Calculated properties

Crystal & Symmetry & Case & Method & Remark & Result & lab value \\
\hline
AlSe$_2$ & P1 & constrained to the GaSe$_2$ lattice & r²SCAN & - & modulus of rigidity (Hill average) 15.66 GPa; VRH Young's modulus 37.89 GPa; Voigt-Reuss-Hill Poisson ratio ν$_{VRH}$ 0.210; speed of sound (longitudinal, polycrystalline) 3.292 km s⁻¹; polycrystalline shear wave velocity 1.994 km s⁻¹ & - \\
Co$_6$PtNi$_5$ & Immm & - & GGA-PBEsol & - & D(E) averaged from about 0.4 eV below to about 0.4 eV above E$_F$ 1.174 states/eV per atom; spin polarization P close to the Fermi level -67.62 %; largest atomic spin magnetic moment 1.687 Bohr magnetons & - \\
tetragonal TlInTe2 & I4/mcm & -3% biaxial strain in the (100) plane, other dimensions held & LDA & - & calculated band gap 0.34 eV & unstrained TlInTe2 (I4/mcm): band gap = 0.86 eV (indirect) \\
Pb$_7$Bi$_2$ & P$\bar{3}$1m & - & LDA & doubtful: the k-mesh, or the interpolation on it, may be too coarse & D(E) averaged from about 0.2 eV below to about 0.2 eV above E$_F$ 0.582 states/eV per atom & - \\
CaCo5 & P6/mmm & - & GGA-PBEsol & - & magnetic moment 1.29 μB/atom & - \\
Pb2Sn2STe3 & Pmmm & - & r²SCAN & - & average volume per atom 31.8 Å³ per atom & - \\
VPtTe$_4$ & P2/m & - & PBEsol+SOC & - & magnetic moment 0.27 μB/atom & - \\
TaMoCo & I4mm & - & vdW-DF-cx & doubtful: it includes the strain energy of another functional's geometry & enthalpy of formation 0.10 eV atom⁻¹ & - \\
Cu$_3$Bi & I4/mmm & - & PET-OMAD-S (machine-learned potential) & - & enthalpy of formation 0.24 eV atom⁻¹ & - \\
CdMn$_2$SSe$_2$ & Imm2 & constrained to the CdZn$_2$SSe$_2$ lattice & HSE & - & largest atomic spin magnetic moment 4.482 Bohr magnetons & - \\
Co$_2$NiGa$_3$ & P4/mmm & -1.5% (001) biaxial strain & MACE-MPA-0 (machine-learned potential) & doubtful: it relaxed to a cell whose proportions differ from the given one's by over 8% & average volume per atom 12.0 Å³ per atom & - \\
SrHg$_2$InBi & C2/m & +1% (010) biaxial strain & r²SCAN & - & average volume per atom 29.7 Å³ per atom & - \\
Ga$_2$TeSe & P$\bar{6}$m2 & - & SCAN+rVV10 & - & average volume per atom 27.7 Å³ per atom & - \\
Ti2GaC & R3m & - & HSE & - & bulk modulus B$_0$ 154 GPa & - \\
Pt$_3$Pd$_2$In & Fddd & - & PET-OMAD-S (machine-learned potential) & without LO-TO splitting & highest optical phonon frequency at Γ 207 1/cm & - \\
Ca$_2$Ga$_2$O$_5$ & Ima2 & biaxially strained by +2% in the (001) plane, cell otherwise fixed & r²SCAN & - & E$_{strained}$ − E$_{unstrained}$ 9.670 meV/atom; average in-plane normal stress (+ tensile, − compressive) 6.443 GPa & - \\
rock-salt InN & Fm-3m & -1.6% biaxial strain in the (001) plane & SevenNet-l3i5 (machine-learned potential) & - & average volume per atom 12.8 Å³ per atom & unstrained InN (P63mc): volume = 15.39 Å³/atom (diffraction) \\
CePd₂Zn₃ & P6/mmm, hexagonal & - & PBEsol+SOC & - & D(E) averaged from about 0.2 eV below to about 0.2 eV above E$_F$ 1.695 states/eV per atom; largest atomic spin magnetic moment 0.574 Bohr magnetons; highest atom-resolved orbital moment m$_L$ in absolute value 0.438 Bohr magnetons & - \\
Al$_5$AsSb$_4$ & I$\bar{4}$ & - & LDA & - & enthalpy of formation -0.22 eV atom⁻¹ & - \\
CuAlTiSe$_4$ & I$\bar{4}$ & - & GGA-PBEsol & - & CBM effective mass 1.01 mₑ & - \\
Cr$_2$TiTe$_2$Se$_2$ & Cm & [100] axis strained by -1.5%, remaining dimensions unchanged & GGA-PBEsol & - & magnetic moment 0.91 μB/atom & - \\
Fe$_2$CoPt$_3$Ni$_2$ & R3m & - & PET-OMat-S (machine-learned potential) & - & elastic constant C$_{44}$ 60.63 GPa; Voigt-Reuss-Hill Poisson ratio ν$_{VRH}$ 0.322; speed of sound (longitudinal, polycrystalline) 4.764 km s⁻¹; polycrystalline shear wave velocity 2.443 km s⁻¹; Debye temperature from elastic wave velocities 344.7 K & - \\
Fe$_2$CrCSn & P4/mmm & - & LDA & - & magnetic moment 0.78 μB/atom & - \\
RbMgAuTe$_2$ & Cmme & - & r²SCAN & - & enthalpy of formation -0.89 eV atom⁻¹ & - \\